First-principles data

When bismuth antimonate (I4_1/a, #88) is calculated with SG4, the average volume per atom is 13.5 A^3/atom. Experiment gives BiSbO4 (C2/c) a volume of 12.86 Å³/atom (293 K, diffraction).
When Pt2Ge (I4/mmm, #139) is calculated with rev-vdW-DF2, the average volume per atom is 16.9 A^3/atom.
When nickel(II) stannate (R3c, #161) is calculated with DFT-PBEsol (remark: not the ground state), the average volume per atom is 10.9 A^3/atom.
We ran DFT-r2SCAN on NaScIn2Cl6 (R3, #146) (remark: doubtful) and found that its hole effective mass m_h* harmonically averaged over directions is 1.514 m0.
We ran DFT-r2SCAN on CaIn2Ge2 (P-3m1, #164) and found that its theoretical band gap is 0.00 eV.
When Y6InBiO2 (Fm-3m) (-0.5% uniaxial strain along [110]) is calculated with DFT-HSE06, the lowest zone-center optical phonon frequency (negative if imaginary) is 66.48 cm^-1.
We ran HSE03 on HfWZn4 (F-43m, #216) and found that its average volume per atom is 15.0 A^3/atom.
When ordered Na0.5Li0.5S (P-6m2, #187) is calculated with DFT-r2SCAN, the electron band mass is 0.31 m0.